According to DFT (r2SCAN), Cu2Al2TeS3 (C2) has a ΔE$_f$ of -0.79 eV atom⁻¹.

At the hybrid DFT (HSE06) level, Pb6Ta8O25 (C2) shows a ΔE$_f$ of -2.46 eV atom⁻¹.

According to DFT (r2SCAN), vaterite-type GdBO$_3$ (No. 15) has a ΔE$_f$ of -3.31 eV atom⁻¹.

At the hybrid DFT (HSE06) level, orthorhombic Ti$_3$SnO$_8$ (No. 65) shows a ΔE$_f$ of -2.78 eV atom⁻¹.

According to DFT (r2SCAN), tetragonal SrRh$_2$P$_2$ (No. 139) has a ΔE$_f$ of -1.05 eV atom⁻¹.

At the r2SCAN+U level, triclinic Cu$_{23}$MgO$_{24}$ (No. 2) shows a ΔE$_f$ of -0.89 eV atom⁻¹.

According to DFT (r2SCAN), tetragonal Ni$_2$N (No. 123) has a ΔE$_f$ of 0.09 eV atom⁻¹.

According to hybrid DFT (HSE06), monoclinic ordered Sr$_{0.75}$Ca$_{0.25}$SnO$_3$ (No. 6) has a ΔE$_f$ of -2.27 eV atom⁻¹.

According to DFT (r2SCAN), monoclinic Zr$_3$Rh$_7$Si$_4$ (No. 12) has a ΔE$_f$ of -1.06 eV atom⁻¹.

At the hybrid DFT (HSE06) level, orthorhombic LaScS$_3$ (No. 62) shows a ΔE$_f$ of -2.33 eV atom⁻¹.

At the DFT (r2SCAN) level, trigonal Ca$_5$Ta$_4$O$_{15}$ (No. 165) shows a ΔE$_f$ of -3.27 eV atom⁻¹.

According to DFT (r2SCAN), cubic Mg$_6$HfS$_8$ (No. 225) has a ΔE$_f$ of -1.69 eV atom⁻¹.

At the DFT (r2SCAN) level, rhombohedral ScHfNb$_2$C$_4$ (No. 166) shows a ΔE$_f$ of -0.83 eV atom⁻¹.

At the r2SCAN+rVV10 level, BiAl2S4 (P4/nnc) shows a ΔE$_f$ of -1.04 eV atom⁻¹.

At the HSE06+D3 level, monoclinic Hg$_2$Sn$_3$S$_8$ (No. 12) shows a ΔE$_f$ of -0.41 eV atom⁻¹.

According to DFT (r2SCAN), cubic Hf$_8$N$_7$ (No. 225) has a ΔE$_f$ of -1.77 eV atom⁻¹.

At the r2SCANh level, M'-LuTaO$_4$ shows a ΔE$_f$ of -3.55 eV atom⁻¹.

According to r2SCAN+D4, SmSI-type HfNCl has a ΔE$_f$ of -2.19 eV atom⁻¹.

According to DFT (r2SCAN), RaLaAlO4 (P212121) has a ΔE$_f$ of -3.36 eV atom⁻¹.

According to DFT (r2SCAN), monoclinic CuNb$_4$Te$_2$Se$_6$ (No. 12) has a ΔE$_f$ of -0.80 eV atom⁻¹.

At the DFT (r2SCAN) level, tetragonal WMnPt$_6$ (No. 123) shows a ΔE$_f$ of -0.40 eV atom⁻¹.

According to DFT (r2SCAN), tetragonal praseodymium cobalt germanide PrCo2Ge2 (I4/mmm) (non-spin-polarized) has a ΔE$_f$ of -0.50 eV atom⁻¹.

According to r2SCAN+U, orthorhombic NaFeSnO$_4$ (No. 26) has a ΔE$_f$ of -1.87 eV atom⁻¹.

According to DFT (r2SCAN), Fe2Ni8Ge (C2/m) has a ΔE$_f$ of -0.11 eV atom⁻¹.

According to DFT (r2SCAN), TbPt4Ag (#216) has a ΔE$_f$ of -0.81 eV atom⁻¹.

According to DFT (r2SCAN), orthorhombic MgB$_2$O$_4$ (No. 60) has a ΔE$_f$ of -2.69 eV atom⁻¹.

According to DFT (r2SCAN), cubic Zr$_3$AlC$_4$ (No. 221) has a ΔE$_f$ of -0.49 eV atom⁻¹.

According to DFT (r2SCAN), tetragonal MgTi (No. 129) has a ΔE$_f$ of 0.06 eV atom⁻¹.

At the DFT (r2SCAN) level, orthorhombic SrCd$_3$O$_4$ (No. 65) shows a ΔE$_f$ of -1.67 eV atom⁻¹.

At the r2SCAN+U level, MgFeTi4O10 (Amm2) shows a ΔE$_f$ of -3.06 eV atom⁻¹.

At the DFT (r2SCAN) level, rhombohedral Mg$_2$AlCr$_3$S$_8$ (No. 166) shows a ΔE$_f$ of -1.30 eV atom⁻¹.

According to DFT (r2SCAN), La$_2$Sn$_2$O$_7$ pyrochlore has a ΔE$_f$ of -2.81 eV atom⁻¹. Experiment gives La2Sn2O7 (Fd-3m) a formation enthalpy of -3091 kJ/mol, or -2.912 eV/atom (drop solution calorimetry with the oxides' enthalpies).